sulvanite NbCu3Te4 by HSE06 -> calculated E_g (direct) 2.04 eV
ilmenite-type sodium niobium oxide by PBE -> mass per unit volume 4.10 g cm⁻³, energy above the lowest-energy combination of other phases -64 meV/atom, cohesive energy (E_coh) 6.01 eV atom⁻¹ [measured: NaNbO3 (Pbcm): density = 4.57 g/cm³ (theoretical (X-ray) density)]
CrH5N2 (space group Cmcm) by r2SCAN+rVV10 -> site magnetic moment (max.) 2.11 μ_B, magnetization 0.00 T, E(lowest non-FM order) − E(FM) -124 meV per magnetic atom
VLi2NaO4 (space group Pmn2_1) by PBE -> atomic volume 12.1 Å³ per atom
Ni4Ti3Ca3Si4 (space group P-3m1) by PBE -> atomic volume 19.9 Å³ per atom
sodium lutetium double tungstate (NaLuW2O8) (space group C2/c) by HSE06 -> calculated VBM–CBM gap 5.02 eV
NiS2O7 (space group C2) by r2SCAN+U -> magnetization M 0.00 μB/atom
In5SbAs4 (space group Imm2) by r2SCAN -> magnetization M 0.00 μB/atom
Cr6Cu3Na4S12 (space group P1) by r2SCAN+rVV10 -> atomic volume 16.8 Å³ per atom
HgCr2Se4 (space group Fd-3m) by PBE -> magnetization M 0.86 μB/atom [measured: net moment = 0.857 μB/atom (give or take 0.1, at 2 K, by magnetometry, on a single crystal)]
VCuO3 (space group I4/mmm) by r2SCAN+U -> magnetization M 0.00 μB/atom
AgCa2Li (space group Fm-3m) by r2SCAN -> mass per unit volume 2.98 g cm⁻³, energy above the lowest-energy combination of other phases 44 meV/atom, cohesive energy (E_coh) 2.29 eV atom⁻¹, Fermi-level density of states 0.94 per eV per atom
ReNbO4 (space group I4_1md) by r2SCAN -> max. AM spin splitting 0.74 eV, average AM spin splitting 0.220 eV, energy by which the lowest altermagnetic ordering is favored over its best non-AM competitor 20.6 meV per magnetic atom
LiEuOs4P4 (space group P4/mmm) by r2SCAN -> atomic volume 16.4 Å³ per atom
CsPTeO6 (space group P312) by r2SCAN+rVV10 -> shear modulus G 36 GPa, modulus of elasticity in tension 92 GPa
MoEuLi3N4 (space group P-43m) by r2SCAN -> site magnetic moment (max.) 6.25 μ_B, magnetization 0.57 T, spin polarization ratio at the Fermi energy (absolute value) 100 %, E(lowest non-FM order) − E(FM) 17.9 meV per magnetic atom